Simulation summary

| Crystal | Symmetry | Method | Remark | Result | measured |
|---|---|---|---|---|---|
| tetragonal NaLiTeF6 | P42nm, No. 102 | DFT-r2SCAN | - | formation energy from the elements -2.6 eV atom⁻¹ | - |
| trigonal Ta-Fe compound Ta2Fe | P-3m1, No. 164 | DFT-r2SCAN | - | modulus of the Fe atomic spin moment with SO coupling 1.99 μB | - |
| trigonal lithium palladium rhodium fluoride (LiPdRhF6) | P-31c, No. 163 | DFT-r2SCAN | - | average QTAIM atomic volume of Li 2.8 Å3; average QTAIM atomic volume of Pd 14.8 Å3; average QTAIM atomic volume of Rh 11.8 Å3; average QTAIM atomic volume of F 12.7 Å3 | - |
| monoclinic palladium tin selenide (PdSnSe4) | P2/m, No. 10 | r2SCAN+rVV10 | metallic, and in good metals electrons carry most of the heat | B/G 1.88; longitudinal sound velocity 3.24 km s⁻¹; transverse speed of sound 1.81 km s⁻¹; mean sound velocity v_m 2.01 km s⁻¹; Θ_D 210 K; amorphous limit of the lattice thermal conductivity 0.47 W/m·K | - |
| Yb2AmNbO6 | Pc | DFT-r2SCAN | - | 5d-projected local density of states at the Fermi level per eV per ytterbium atom 0.022; 4f-projected local density of states at the Fermi level per eV per ytterbium atom 3.01; 6d-projected local density of states at the Fermi level per eV per americium atom 0.020; 5f-projected local density of states at the Fermi level per eV per americium atom 1.39; 4d-projected local density of states at the Fermi level per eV per niobium atom 0.098; 2p-projected local density of states at the Fermi level per eV per oxygen atom 0.034 | - |
| hexagonal calcium iridium oxide (CaIrO3) | P6322, No. 182 | DFT-r2SCAN | metallic, and in good metals electrons carry most of the heat | B/G 2.58; longitudinal sound velocity 5.03 km s⁻¹; transverse speed of sound 2.54 km s⁻¹; mean sound velocity v_m 2.85 km s⁻¹; Θ_D 356 K; amorphous limit of the lattice thermal conductivity 0.99 W/m·K | CaIrO3 (Cmcm): Debye temperature = 433 K (polycrystal, calorimetric, Cp/T against T^2 below 14 K) |
| orthorhombic V-Ru compound V3Ru5 | Pbam, No. 55 | DFT-r2SCAN | - | minimum vanadium–ruthenium bond distance d_min 2.42 Å | - |
| tetragonal lanthanum titanium gold germanide (La2TiAu3Ge4) | P-4m2, No. 115 | DFT-r2SCAN | - | d ln M/d ln V -0.27; bulk modulus B 101 GPa | - |
| La2Zn2N3 | C2/m | DFT-r2SCAN | - | formation energy from the elements -0.9 eV atom⁻¹ | - |
| cubic La-Sc-Ir compound LaScIr4 | F-43m, No. 216 | DFT-r2SCAN | - | elastic stiffness C11 260 GPa; elastic stiffness C12 177 GPa; elastic stiffness C44 80.1 GPa | - |
| triclinic Cu2IBr4 | P1, No. 1 | r2SCAN+rVV10 | - | magnetization 0.058 T; P(E_F) -99 % | - |
| LuNpO4 | R-3m | DFT-r2SCAN | - | formation energy from the elements -3.6 eV atom⁻¹ | - |
| monoclinic C6H10Cl2CuN14 | P21/c, No. 14 | r2SCAN+rVV10 | - | energy above the convex hull 397 meV/atom; cohesive energy of the solid 4.26 eV atom⁻¹; calculated density 1.94 g/cm³ | - |
| orthorhombic erbium nickel silicide (Er2Ni3Si5) | Ibam, No. 72 | DFT-r2SCAN | - | formation energy from the elements -0.8 eV atom⁻¹ | - |
| Zr2FeIn | P4/mmm | DFT-r2SCAN | - | ε′(633 nm) 7.0; imaginary part of the relative permittivity at 633 nm 25 | - |
| orthorhombic Sc-Ir-Ga compound Sc6Ir5Ga | Immm, No. 71 | DFT-r2SCAN | - | minimum scandium–iridium bond distance d_min 2.78 Å; minimum scandium–gallium bond distance d_min 2.81 Å | - |
| Cs3AcTa2O8 | P-3m1 | DFT-HSE06 | - | calculated electronic band gap 5.8 eV | - |
| ZrPtIn2 | Cmcm | DFT-r2SCAN | - | imaginary part of the interband dielectric function at 3 eV 14; imaginary part of the interband dielectric function at 5 eV 8.9 | - |
| trigonal silver chromium titanium sulfide (Ag2Cr2TiS6) | P-31m, No. 162 | DFT-r2SCAN | - | hole eff. mass (ab plane) 0.56 m_0; hole effective mass along [001] 0.34 m_0 | - |
| SrAu6Ga | R-3m | DFT-r2SCAN | - | ε′(633 nm) -8.0; imaginary part of the relative permittivity at 633 nm 17 | - |
| tetragonal Nb-Ni-Sn compound NbNi12Sn3 | P4/mmm, No. 123 | DFT-r2SCAN | - | total DOS at the Fermi energy calculated with SOC 0.23 per eV per atom | - |
| orthorhombic lanthanum platinum germanide (La3Pt2Ge3) | Cmcm, No. 63 | DFT-r2SCAN | - | mean Bader charge on lanthanum atoms 1.58 e; mean Bader charge on platinum atoms -1.33 e; mean Bader charge on germanium atoms -0.69 e | - |
| orthorhombic Sr-Rh-Sn compound Sr2Rh4Sn3 | Cmce, No. 64 | DFT-r2SCAN | - | average QTAIM atomic volume of Sr 17.7 Å3; average QTAIM atomic volume of Rh 22.1 Å3; average QTAIM atomic volume of Sn 20.9 Å3 | - |
| monoclinic Ca-Ni-Zn compound Ca2NiZn2 | C2/m, No. 12 | DFT-r2SCAN | - | average QTAIM atomic volume of Ca 15.6 Å3; average QTAIM atomic volume of Ni 22.7 Å3; average QTAIM atomic volume of Zn 27.1 Å3 | - |